DFT results

[LDA] LaNi2Ga [P63/mmc], (10-10) surface, 14.4 Å film: electronic density of states near the Fermi level (within about 0.2 eV) = 0.732 states/eV per atom
[G0W0+BSE] NbTaSr3O8 [R3m]: exciton binding energy (lowest direct state) = 0.796 eV, spectral position of the lowest-energy bright exciton = 5.680 eV, R(589 nm) = 9.669 %, RI at 589 nm = 1.903
[PBEsol] K3OBr [P4/mbm], (100) surface, 14.5 Å film: calculated minimum direct energy gap = 0.694 eV
[HSE06] Sn3Au5In6Ag [P1]: electronic density of states near the Fermi level (within about 0.4 eV) = 0.307 states/eV per atom
[HSE06] Ga7CdMg [Imm2]: calculated band gap E_g = 0.00 eV
[PBEsol] GaAlFe2K2H12 [C2]: calculated band gap E_g = 1.40 eV
[HSE03] Ag2PbBr4 [C2/m], (110) surface, 8.5 Å film: calculated minimum direct energy gap = 3.660 eV
[PET-MAD-S 1.6 (machine-learned potential)] ZrHf7Si8 [Cm]: v_t (polycrystal) = 3.070 km/s, θ_D from elastic constants = 393.7 K
[rev-vdW-DF2] (110)-oriented Hf3SiC surface [Cmcm], film 9.7 angstroms in thickness: electronic density of states near the Fermi level (within about 0.2 eV) = 0.597 states/eV per atom
[r²SCAN] Cd2AgBSe4 [I-4]: K_0 = 63 GPa
[rMS-RPBEl] BaPtAl2 [Cmcm], (001) surface, 14.6 Å film: workfunction = 3.20 eV
[LDA] (100)-oriented Zn2Cd3S5 surface [Imm2], film 5.9 angstroms in thickness (remark: doubtful: it includes the strain energy of another functional's geometry): specific surface energy = 0.67 J/m²
[r²SCAN] tetragonal TiPbO3, substitutional Ru impurity at the Ti site (Ru(Ti)), substitution level 1/8: energy of substitution = 7.31 eV
[rVV10] Pb4S3Te [Pm]: calculated largest eigenvalue gap in the neighborhood of the Fermi level = 0.479 eV, calculated energy separation between the highest filled and lowest empty states = 0.479 eV
[HSE06] Ag4W4ZrHf3 [I4mm]: calculated band gap E_g = 0.00 eV
[HSE06] (010)-oriented Zn2HgCdTe4 surface [Cm], film 11.1 angstroms in thickness: specific surface energy = 0.17 J/m²
[HSE06] Cu2Pt3Co [Pmm2]: electronic density of states near the Fermi level (within about 0.4 eV) = 0.419 states/eV per atom, spin polarization near the Fermi level = -10.99 %, maximum site-projected spin moment = 2.459 μ_B
[PBEsol] Mg5Se4Te [I-4m2]: calculated minimum direct energy gap = 1.974 eV
[PBEsol] OsRbCsO4 [I-4]: cell volume per atom = 26.3 Å³/atom
[HSE06] PbSb2O6-type CaSb2O6 [P-31m]: E_form = -1.96 eV atom⁻¹
[SG4] ZnAg2La6 [P-3m1]: electronic density of states near the Fermi level (within about 0.2 eV) = 1.240 states/eV per atom
[MACE-MPA-0 (machine-learned potential)] (010)-oriented AlPtCa surface [Pbcm], film 3.8 angstroms in thickness: specific surface energy = 1.15 J/m²
[PBEsol] Heusler Co2MnGa [Fm-3m]: cell parameter a = 5.633 Å [measured: a = 5.77 Å (L21 full Heusler, 300 K, powder XRD)]
[HSE06] ZnMg2N2 [C2/m]: calculated band gap E_g = 1.72 eV